Calculated properties

SnY2C (P63/mmc) by r2SCAN+SOC -> volume 22.5 Å³ per atom
C4H6O2S2 (P-1) by r2SCAN+D3(BJ) -> volume 10.5 Å³ per atom; vs observed: volume = 10.92 Å³/atom (153 K, diffraction)
Ru3Cr (Pm-3m) by BEEF-vdW -> volume 13.5 Å³ per atom
C2N2Te (Cmce), under 1.5 GPa pressure by r2SCAN+D3(BJ) -> volume 19.6 Å³ per atom
Mn4Sr2Si3Ge (Amm2), under 8 GPa pressure by r2SCAN meta-GGA (remark: doubtful: the cells may be in different spin or electronic states, so their differences needn't come from the stated change) -> volume 16.7 Å³ per atom
MnPd8 (I4/mmm) by DFT (PBEsol) -> volume 14.4 Å³ per atom
TiNi (P31m) by EAM (force field) (remark: doubtful) -> volume 14.2 Å³ per atom; vs observed: TiNi (P21/m): volume = 13.68 Å³/atom (diffraction)
Sn6Ge7Pb3 (Pm), at 2 GPa by r2SCAN meta-GGA -> volume 29.6 Å³ per atom
FeRh4La2Sb3 (P-4m2) by HSE03 -> volume 20.7 Å³ per atom
TiAl6 (C2/m) by r2SCAN meta-GGA -> volume 16.2 Å³ per atom
B20 cobalt monogermanide by DFT (PBEsol) -> volume 12.0 Å³ per atom
C18H12 (C2/c) by PET-OMAD-S+D3(BJ) (machine-learned potential) -> volume 8.9 Å³ per atom; vs observed: volume = 9.49 Å³/atom (125 K, diffraction)
Ir2Cu2Ag2Ni (P1), Cm chemical order, 46% hetero-pairs by r2SCAN meta-GGA -> volume 13.8 Å³ per atom
Ag3Nb (Fm-3m) by SCAN -> volume 17.1 Å³ per atom
YCoOsGe2 (I-4m2) by MACE-MPA-0 (machine-learned potential) -> volume 17.1 Å³ per atom
In3La3Se2S4 (P1) by SOGGA -> volume 27.2 Å³ per atom